InPS4 [I-4], +1% biaxial strain in the (001) plane by SevenNet-0 (machine-learned potential) -> strain energy 0.196 meV/atom, average in-plane normal stress (+ tensile, − compressive) 0.117 GPa
gallium arsenide, -1.5% uniaxial deformation along [111] by PBE+D3(BJ) (remark: without LO-TO splitting) -> maximum zone-center phonon frequency (no LO-TO splitting) 273 cm⁻¹; vs experiment: unstrained GaAs (F-43m): highest zone-centre phonon 269 cm⁻¹ (far-infrared ellipsometry)
ordered In0.5Ga0.5S0.5Se0.5 [P-6m2, No. 187] by LDA (remark: without LO-TO splitting) -> maximum zone-center phonon frequency (no LO-TO splitting) 327 cm⁻¹
BiHg2Cl [R3m, No. 160], at 1.5 GPa by PBE+D4 -> calculated electronic band gap 0.00 eV
V5B2Si T2 phase, +1% uniaxial deformation along [110] by MACE-MPA-0 (machine-learned potential) -> strain energy 1.167 meV/atom, stress along the uniaxial loading direction (positive for tension) 3.301 GPa
Mg2Ge2N3Cl3 [R3, No. 146], biaxially strained by +3.6% in the (10-10) plane by LDA (remark: doubtful) -> hole eff. mass (directional harmonic avg.) 0.862 m₀
PbSiGe2 [P-4m2, No. 115] by r2SCAN -> lowest Γ-point phonon frequency excluding acoustic modes (imaginary reported as negative) 67.35 cm⁻¹
ordered Ga0.2Al0.8As0.8Sb0.2 [R3m, No. 160], biaxially strained by -0.8% in the (0001) plane by PBE -> volume per atom 24.6 Å³/atom